Calculated properties

According to DFT (PBEsol), the (11-20) facet of δ′-NbN (P6_3/mmc, No. 194) (8.9 Å slab) has a computed E_gap of 0.00 eV. Measurements on bulk NbN (Fm-3m) find a band gap of 0 eV (a metal, no gap).
According to MACE-MPA-0 (machine-learned potential), In5As3Sb2 (Cm, No. 8) has an E_form of -0.18 eV atom⁻¹.
According to HSE06@PBE, the (010) surface of InGa3N4 (Cm) (4.9 Å film) has a VBM depth below vacuum of 6.27 eV.
At the DFT (PBE) level, the (001) facet of gray tin (Sn) (slab thickness 10.0 Å, H-passivated) shows an E_vac − E_CBM of 4.47 eV.
At the DFT (PBE) level, a neutral vacant silicon site (site 5 of 9) in SnSi9 (Cm, No. 8) (calculated in a cell of 30 atoms) (remark: doubtful: the moment doesn't fit the electron count, so bands are partly filled on this k-mesh) shows a net magnetic moment of the simulation cell (spin only) of 0.660 μ_B and a maximum atom-resolved spin moment of 0.069 μ_B.
According to DFT (PBE), MgZnO2 (R-3m) has a cell volume per atom of 9.9 A^3/atom.
At the PBE+D3(BJ) level, the (11-20) facet of InGaZnO4 (R3m, No. 160) (8.3 Å slab) shows an E_vac − E_CBM of 4.69 eV.
At the DFT (PBE) level, the (110) surface of B2 RuAl (Pm-3m) (4.2 Å film) shows a nearest-neighbor distance averaged over all atoms of 2.578 Å, a geometric slab thickness excluding atomic radii of 2.112 Å and a separation of the closest pair of atoms of 2.578 Å.
According to DFT (PBEsol), HfGeO4 (Cmmm, No. 65) has a computed minimum direct band gap of 1.497 eV.
According to optB88-vdW, a (101)-oriented film of Co2B (thickness ~8 Å, P replacing the outermost B atoms) has an E_vac − EF of 4.87 eV.
According to r2SCAN meta-GGA, the (100) facet of LuNi2B2C (I4/mmm, No. 139) (3.5 Å slab) has an E_surf of 2.41 J m-2.
According to DFT (PBEsol), AlGa3P3As (Amm2) has a crystal density of 4.020 g cm⁻³, a nearest-neighbor distance averaged over all atoms of 2.370 Å, a unit-cell parameter a of 3.893 Å, a b lattice parameter of 7.787 Å, a lattice parameter c of 11.01 Å and an average distance between Ga and its 4 nearest neighbours of 2.384 Å.
According to DFT (PBEsol), Pt has a cell volume per atom of 15.0 A^3/atom. Measurements on Pt (Fm-3m) find a volume of 15.08 Å³/atom (diffraction).
According to DFT (PBEsol), the (001) facet of Zr2N (P4_2/mnm, No. 136) (6.6 Å slab) has an E_vac − EF of 3.12 eV.
At the SevenNet-0 (machine-learned potential) level, the (10-10) facet of ZrNiAl (P-62m, No. 189) (6.0 Å slab) shows an E_surf of 1.80 J m-2.
According to r2SCAN meta-GGA, a neutral vacant chromium site in glaserite-type K3NaCr2O8 (calculated in a cell of 28 atoms) has a net magnetic moment of the simulation cell (spin only) of 6 μ_B and a maximum atom-resolved spin moment of 1.422 μ_B.
At the r2SCAN meta-GGA level, Hf2Zr4Ni3Pt3Ge6 (P-4m2) shows a cell volume per atom of 18.1 A^3/atom.
At the HSE06@PBE level, In2SeS (R3m, No. 160) shows a computed minimum direct band gap of 1.109 eV.
At the SevenNet-0 (machine-learned potential) level, a neutral vacant cobalt site (site 2 of 3) in ScCo6InN2 (P4/mmm, No. 123) (relative to the pure elements, supercell of 40 atoms) shows a ΔEf of 0.24 eV.
According to PBE+D3(BJ), the (110) facet of c-BAs (15.3 Å slab) (remark: doubtful: it includes the strain energy of another functional's geometry) has an E_surf of 1.93 J m-2.
According to DFT (PBEsol), a titanium-on-hafnium substitution in Hf2CO (R-3m, No. 166) (site fraction 1/14) has a ΔE_sub of 0.08 eV.
At the SevenNet-l3i5 (machine-learned potential) level, a cobalt-on-copper substitution (site 1 of 2) in Cu2InAlS4 (I-4, No. 82) (site fraction 1/8) shows a ΔE_sub of 0.69 eV.
According to DFT (PBE), a nanosheet of MnPSe3 (remark: not the ground state) has a unit-cell parameter a of 6.401 Å, a nearest-neighbor distance averaged over all atoms of 2.323 Å, a distance between the outermost atomic planes of 3.411 Å and an average distance between P and its 4 nearest neighbours of 2.226 Å.
At the DFT (PBE) level, a silver-on-indium substitution in Heusler LuCu2In (site fraction 1/8) shows a ΔE_sub of 0.72 eV.